Q: What does rev-vdW-DF2 give for V₄Pd [#69] (remark: doubtful: it includes the strain energy of another functional's geometry)?
A: The ΔEf is -0.1 eV per atom.

Task: estimate the r²SCAN result for CsNa₂F₃ [#71].
Answer: cell length a 3.963 Å, unit cell dimension b 4.530 Å, c lattice constant 11.55 Å, mass density 3.779 g/cm³, mean NN distance 2.360 Å and average distance between Na and its 5 nearest neighbours 2.256 Å

Q: What does PBEsol+D3(BJ)-ATM+SOC give for cubic BaSi₂ (-2.4% (001) biaxial strain)?
A: The volume per atom is 23 Å³ per atom.
In the lab, unstrained BaSi2 (P-3m1) shows a volume of 25.20 Å³/atom (diffraction).

Q: What does MACE-MPA-0 (machine-learned potential) give for Ti₃Co₂In₃ [#189] (lattice parameters set to Zr₃Co₂In₃ values) (remark: without LO-TO splitting)?
A: The ω_max(Γ) is 184 1/cm.

Task: estimate the PET-OMAD-S (machine-learned potential) result for ordered MgSe₀.₇₅Te₀.₂₅ [#8].
Answer: volume per atom 28 Å³ per atom

Q: What does PET-OMAD-S (machine-learned potential) give for SrCuAgGeS₃Se [#1] (under 8 GPa pressure) (remark: without LO-TO splitting)?
A: The ω_max(Γ) is 419 1/cm.

Q: What does r²SCAN give for Ba2SeH2 [P-3m1]?
A: The cell length a is 4.593 Å, the c lattice constant is 7.518 Å, the mass density is 4.299 g/cm³, the mean NN distance is 2.829 Å, the shortest Ba nearest-neighbour distance is 2.715 Å and the maximum first-shell Ba–neighbour separation r_max is 2.808 Å.

Task: estimate the r²SCAN result for SrAgPt₂Sn [#119].
Answer: density of states N(E) averaged over approximately EF ± 0.2 eV 0.435 states/eV per atom, directionally averaged bare plasma frequency 5.123 eV, intraband plasma frequency ωp (E ∥ ab) 5.181 eV, ħω_p,c 5.005 eV, bulk resistivity × MFP, directional mean 14.15 10⁻¹⁶ Ω m² and ρ0λ within the basal plane 13.78 10⁻¹⁶ Ω m²

Q: What does r²SCAN give for K₂CoF₂Br₂ [#12] (-1% (001) biaxial strain)?
A: The magnetic moment per atom is 0.4 Bohr magnetons per atom.

Q: What does PBEsol+DMFT give for HfNiCuIn [F-43m]?
A: The largest persistent d-electron local moment in the paramagnet is 0.064 μB, the maximum equal-time d-shell moment is 0.995 μB and the mass enhancement factor is 1.127.

Q: What does PBEsol+D3(BJ) give for antifluorite Li2Te [Fm-3m] (-0.5% biaxial strain in the (001) plane) (remark: without LO-TO splitting)?
A: The ω_max(Γ) is 339 1/cm.

Q: What does r²SCAN give for Hf₂Mn₃Ga [#166]?
A: The lowest optical-branch frequency at the BZ center (negative for an imaginary mode) is 112.1 1/cm.

Task: estimate the SevenNet-l3i5 (machine-learned potential) result for Tb₂B [#166] (remark: doubtful: it relaxed to a cell whose proportions differ from the given one's by over 8%).
Answer: lowest optical-branch frequency at the BZ center (negative for an imaginary mode) 72.73 1/cm

Task: estimate the PET-MAD-S 1.6 (machine-learned potential) result for CsCdAs [#12] (remark: doubtful: it relaxed to a cell whose proportions differ from the given one's by over 8%; without LO-TO splitting).
Answer: ω_max(Γ) 217 1/cm

Q: What does HSE give for Li₂MoBr₆ [#148] (remark: doubtful)?
A: The theoretical VBM–CBM gap is 0.9 eV.

Q: What does rVV10 give for GeCl₄ [#15] (under 3 GPa pressure)?
A: The lowest optical-branch frequency at the BZ center (negative for an imaginary mode) is 58.75 1/cm.